Calculated properties

When LaCO [C2/m] is calculated with r2SCAN meta-GGA, the enthalpy of formation is -2.21 eV/atom. In experiments on it, the formation enthalpy is -2.313 eV/atom (CO equilibrium pressure over La2O3 + C). We ran r2SCAN meta-GGA on a substitutional B impurity at the Ga site (next to 4 As) in Al4Ga2As5Sb [R3] (site fraction 1/8) and found that its lattice parameter a is 6.985 angstrom, its cell parameter along the c axis is 19.93 angstrom, its average distance from the dopant site to its 4 nearest neighbors is 2.183 angstrom and its relative change in mean atomic volume is -1.889 %.